- CO [Pnma]: SevenNet-l3i5+D3(BJ) (machine-learned potential) (remark: doubtful: it relaxed to a cell whose proportions differ from the given one's by over 8%; without LO-TO splitting) highest zone-center phonon 2113 cm-1 [expt.: CO (P213): highest zone-centre phonon = 2139 cm⁻¹ (Raman scattering)]
- Nb2GaAl3 [R-3m], at 9 GPa: HSE lowest optical phonon at the zone centre (negative if imaginary) 109.4 cm⁻¹